First-principles data

With r2SCAN, we obtain for orthorhombic Sc3RuSi3 (space group Pnma) a computed band gap of 0.00 eV.
With r2SCAN, we obtain for monoclinic AgGa16Sn7O32 (space group Cm) a density of 5.22 g/cm3, an energy above the convex hull of competing phases of 123 meV per atom and a cohesive energy Ec of 4.66 eV atom⁻¹.
Calculations on monoclinic BaZnGaF7 (space group P21/c) with HSE06 yield a computed smallest direct band-gap energy Eg,dir of 7.42 eV.
With r2SCAN, we obtain for ZrPd7As2 (space group I4/mmm) an enthalpy of formation of -0.56 eV atom⁻¹.
With r2SCAN, we obtain for the (102) surface of FeCuGa (space group P4/nmm) a vacuum work function of 4.40 eV.
With HSEsol, we obtain for monoclinic BaBi2O4 (space group C2/m) a computed band gap of 3.79 eV.
With r2SCAN, we obtain for KCu2NbS4 (space group Ama2) (remark: no self-trapped carrier was found) a stabilisation energy of the self-trapped hole relative to the delocalised hole of 0.00 eV.
Calculations on aluminum antimonide with r²SCAN+rVV10 yield an elongation of the Wulff polyhedron of 1, a Wulff shape flatness of 1, a Wulff-averaged surface energy of 0.782 J/m², a nanoparticle formation energy (size 5 nm) of -0.055 eV atom⁻¹ and a sphericity Ψ of the equilibrium particle shape of 0.93.
Calculations on a (170)-oriented orthorhombic Mg3RhIn surface (space group Cmcm) with r2SCAN yield a vacuum work function of 3.72 eV.
Calculations on La16Pd31B32C16Bi (space group I-42m) with r2SCAN yield a density of 7.97 g/cm3, an energy above the convex hull of competing phases of 68 meV per atom, a cohesive energy Ec of 5.88 eV atom⁻¹ and a DOS(EF) of 0.35 per eV per atom.
With RPBE, we obtain for the (114) surface of Sr2Pt4As2P (space group I-4m2) a DFT-RPBE adsorption energy E_ads of H of -0.12 eV, an E_ads of CO (RPBE) of -1.16 eV and an energy of adsorption of H minus that of CO using the Hammer–Hansen–Nørskov revised PBE (RPBE) functional of 1.04 eV.
Calculations on H_i in orthorhombic Ba5Nb2O10 (space group Cmc21) with the study of a defect in HSE06 (with r²SCAN's lattice and size correction) yield a defect acceptor ionization energy EA − EV calculated with HSE06 of 3.38 eV, a min(ET − EV, EC − ET) for the deepest defect level in HSE06 of 1.04 eV, an EC − ED of interstitial hydrogen (HSE06) of 1.04 eV and a formation energy of interstitial H⁺ at the valence band maximum (HSE06, relative to H2 gas) of -2.57 eV.
Calculations on triclinic Tl7CuSn8P8S32 (space group P1) with HSEsol yield a volume of 24.7 Å^3/atom.
Calculations on orthorhombic KBaVO4 (space group Pnma) with r2SCAN yield a density of 4.07 g/cm3, an energy above the convex hull of competing phases of -27 meV per atom and a cohesive energy Ec of 5.58 eV atom⁻¹.
With r2SCAN, we obtain for orthorhombic GaAl2N3 (space group Cmc21) a density of 4.28 g/cm3, an energy above the convex hull of competing phases of 1 meV per atom and a cohesive energy Ec of 5.36 eV atom⁻¹.
With r²SCAN+rVV10, we obtain for trigonal NiIrCl6 (space group P-31c) a magnetic moment of 0.12 μ_B/atom.
With r2SCAN, we obtain for a (3-1-21)-oriented rhombohedral Li12Ag6In surface (space group R-3) a γ_surf of 0.71 J/m².
With LDA against the same mixture relaxed again, we obtain for τ-boride Ti3Co20B6 (compare: mixture) an E(compound) − E(competing-phase mixture) in DFT-LDA of -70 meV per atom.
Calculations on monoclinic sodium orthoniobate (space group C2/m) with HSE06 yield a computed smallest direct band-gap energy Eg,dir of 5.67 eV.
With rev-vdW-DF2, we obtain for orthorhombic TlBiO3 (space group Pna21) a volume of 15.4 Å^3/atom.
With PBEsol, we obtain for tetragonal MgZrBi (space group P4/nmm) a density of 7.53 g/cm3, an energy above the convex hull of competing phases of -85 meV per atom and a DOS(EF) of 0.25 per eV per atom.
With r²SCAN+rVV10, we obtain for monoclinic SnSe3 (space group P21/m) a density of 5.35 g/cm3, an energy above the convex hull of competing phases of 158 meV per atom and a cohesive energy Ec of 3.07 eV atom⁻¹.
With G0W0 with spin-orbit coupling, we obtain for monoclinic CsKSnS3 (space group C2/m) a computed band gap of 4.27 eV.
Calculations on the (001) surface of InCl3 (space group C2/m) with r2SCAN yield a γ_surf of 0.02 J/m².
Calculations on H_i in triclinic Bi7Ta3O18 (space group P1) with derived from the study of a defect (r²SCAN, against HSE06's band edges), and from the study of self-trapping (r²SCAN, with the carrier's self-interaction removed) yield an energy to replace an electron hole with H⁺ of -1.05 eV.
With r²SCAN+rVV10, we obtain for a (10-12)-oriented hexagonal Sc4Bi3Te surface (space group P63/mmc) a γ_surf of 1.03 J/m².
Calculations on a (311)-oriented orthorhombic Sr2CuF6 surface (space group Cmce) with r²SCAN+U+rVV10 yield a γ_surf of 0.64 J/m².
Calculations on hexagonal ThFe4Co (space group P-6m2) with r2SCAN yield a largest local moment of 2.73 μ_B, a magnetisation μ0M of 1.39 T, a magnitude of the spin polarisation P at the Fermi energy of 56 % and a lowest energy among non-FM spin configurations, referenced to FM of 90 meV per magnetic atom.
With HSE06, we obtain for monoclinic TlSmW2O8 (space group C2/c) a volume of 13.8 Å^3/atom. When it is measured, the volume is 13.82 Å³/atom (diffraction).
Calculations on the (010) surface of ZrTa2C3 (space group Immm) with r2SCAN yield a r2SCAN E_ads(H2, molecular) of -0.16 eV.
With r2SCAN, we obtain for orthorhombic Cs2CeO3 (space group Cmc21) a density of 5.22 g/cm3, an energy above the convex hull of competing phases of -37 meV per atom and a cohesive energy Ec of 4.83 eV atom⁻¹.
With r²SCAN+U, we obtain for CuCoP2O7 (space group P1) a largest local moment of 2.57 μ_B, a magnetisation μ0M of 0.00 T and a lowest energy among non-FM spin configurations, referenced to FM of -13 meV per magnetic atom.